Simulation summary

LDA+SOC run on trigonal Sn2S2SeTe (#156) finished: electronic DOS in a window of about ±0.2 eV centered on the Fermi energy = 0.243 states/eV per atom
GFN1-xTB (tight binding) run on wurtzite GaN (#186) finished: volume = 13.0 Å^3/atom; vs expt.: volume 11.52 Å³/atom (diffraction)
DFT (LDA) run on monoclinic Zr2S3Se (#8) (remark: doubtful: the gap is so narrow that the bands may be crossed or inverted) finished: computed minimum direct energy gap = 0.393 eV
EAM (force field) run on fluorite-type Al2Cu, biaxial ε_∥ = +1.5%, (001) plane finished: energy relative to the unstrained structure = 7.017 meV atom⁻¹, mean biaxial stress (tension positive) = 4.984 GPa
rev-vdW-DF2 run on orthorhombic SnSiO4 (#65) (remark: without LO-TO splitting) finished: highest optical phonon frequency at Γ = 798 cm-1
vdW-DF run on tetragonal Sn2Si3Ge5 (#119), biaxial ε_∥ = +1.2%, (001) plane finished: volume = 27.1 Å^3/atom
DFT-PBEsol run on orthorhombic copper mercury sulfide CuHg3S4 (#25), biaxial ε_∥ = +2%, (010) plane finished: electronic DOS in a window of about ±0.2 eV centered on the Fermi energy = 0.420 states/eV per atom, energy relative to the unstrained structure = 4.900 meV atom⁻¹, mean biaxial stress (tension positive) = 1.751 GPa
DFT-PBE run on trigonal Hf3Mo3CN5 (#156) finished: volume = 11.0 Å^3/atom